Computed values

formula	space group	system	functional	remark	result	experimental value
BaPtAs2	P2/m	-	MS2	-	V/N 25 Å^3/atom	-
LiSc₂TaO₆	R3, rhombohedral	+0.75% isotropic strain within the (0001) plane	GW (G0W0 from PBEsol)	-	theoretical VBM–CBM gap 6.3 eV	-
SrSe2	C2/m	-	PBEsol	doubtful: a label or description may not fit the structure that was computed	unit-cell parameter a 6.015 Å; conventional unit-cell parameter β 112.9 deg	-
KTlSi	P-6m2	-	PBEsol	without LO-TO splitting	highest Γ-point phonon frequency 272 cm⁻¹	-
Cs₂MnF₂Cl₄	I4/mmm, tetragonal	-	PBEsol	-	V/N 27 Å^3/atom	-
SnCl2	P21/m	-	r2SCAN	-	highest phonon frequency at q = 0 for the cell used in the calculation 234.3 cm⁻¹	-
Pt₄Au	C2/m, monoclinic	-	EAM (force field)	-	highest phonon frequency at q = 0 for the cell used in the calculation 157.0 cm⁻¹	-
PGaSO₆	P312, trigonal	-	PBEsol	without LO-TO splitting	highest Γ-point phonon frequency 682 cm⁻¹	-
InAl₃As₄	P4̄3m, cubic	+1.6% [001] uniaxial strain, lateral dimensions fixed	PET-MAD-S 1.6 (machine-learned potential)	-	E_strained − E_unstrained 1.959 meV/atom; uniaxial stress (tension positive) 1.561 GPa	-
TiNiCuAl	F4̄3m, cubic	-0.5% isotropic strain within the (001) plane	HSE12s	-	electronic DOS in a window of about ±0.2 eV centered on the Fermi energy 0.344 states/eV per atom; mean carrier speed at the Fermi energy 4.502 10⁵ m/s; E_strained − E_unstrained 0.295 meV/atom; half-trace of the in-plane stress tensor (compression negative) -0.809 GPa	-
Mn₅Rh	P6̄2m, hexagonal	-	OFR2	-	V/N 11 Å^3/atom	-
ZrHfNbN₃	P3m1, trigonal	-2.25% isotropic strain within the (0001) plane	HSE03	-	V/N 11 Å^3/atom	-
YRhCoP₂	I4̄m2, tetragonal	-	HSE06	not the ground state	S-wave velocity of the polycrystalline material 3.691 km/s; Θ_D (elastic) 495.7 K	-
Cd2HgS2Te	Imm2	+1.5% biaxial strain in the (010) plane	HSE06	-	V/N 29 Å^3/atom	-
ZnSiN₂ (zinc silicon nitride)	R3m, rhombohedral	-	r2SCAN+D3(BJ)	-	direction-averaged hole mass m_h (harmonic mean) 0.691 m_0	-
rutile-type iridium(IV) oxide	-	uniaxial [001] strain of -1.5%	PBEsol	-	V/N 10 Å^3/atom	unstrained IrO2 (P42/mnm): volume 10.68 Å³/atom (diffraction)